{"compound": "polar orthorhombic HfO₂", "space_group": "Pca2₁, No. 29", "system": "(010) facet, 5.0 Å film", "method": "DFT-LDA", "calculated minimum direct band gap [eV]": 3.417, "measured": "bulk HfO2 (phase not stated): smallest direct gap = 5.9 eV"}
{"compound": "WC-type NbN", "space_group": "P-6m2", "system": "(11-20) surface, 4.4 Å film", "method": "PW91", "work function φ [eV]": 3.8, "measured": "NbN (phase not stated): work function = 3.92 eV"}
{"compound": "Si₂CGe", "space_group": "P3m1, No. 156", "system": "neutral C vacancy defect (site 1 of 3), 36-atom cell, from the pure elements", "method": "DFT-LDA", "remark": "doubtful: it includes the strain energy of another functional's geometry", "formation energy [eV]": 0.6}
{"compound": "Ga2TeSe", "space_group": "R3m", "system": "sheet, 2 layers", "method": "SCAN", "remark": "doubtful", "VBM depth below vacuum [eV]": 4.9}
{"compound": "AgP₂BiSe₆", "system": "neutral P-on-Se antisite defect (3-fold site) in a sheet, 30-atom cell", "method": "HSE", "remark": "doubtful", "VBM depth below vacuum [eV]": 6.2}
{"compound": "InGaAl4P4As2", "space_group": "C2", "method": "r²SCAN", "remark": "doubtful", "electron effective mass m* [m₀]": 0.37}
{"compound": "Cd₂ZnS₂Se", "space_group": "I4̄m2, No. 119", "method": "r²SCAN", "ΔHf [eV per atom]": -0.8}
{"compound": "alpha-Ga₂O₃", "system": "(0001) facet, 6.8 Å film", "method": "DFT-LDA", "VBM depth below vacuum [eV]": 7.4}
{"compound": "TiSSe", "system": "Br substituting for Se in a sheet, 14.3% Br", "method": "GGA-PBE", "remark": "doubtful", "work function φ [eV]": 5.3}
{"compound": "NaBi", "space_group": "P4/mmm", "system": "(110) surface, 9.6 Å film", "method": "GGA-PBEsol", "remark": "doubtful", "N(E) within ~0.2 eV of EF [states/eV per atom]": 0.353}
{"compound": "Si", "space_group": "Ia-3", "system": "(110) surface, 9.3 Å film, hydrogen-capped", "method": "r²SCAN", "calculated minimum direct band gap [eV]": 0.774, "measured": "bulk Si (Ia-3): band gap = 0.03 eV (far-infrared transmission)"}
{"compound": "TiTaNbAl9", "space_group": "Fmm2", "system": "neutral Al vacancy (next to 8 Al, 2 Ta and 2 Ti), 36-atom cell", "method": "GGA-PBE", "N(E) within ~0.4 eV of EF [states/eV per atom]": 0.393}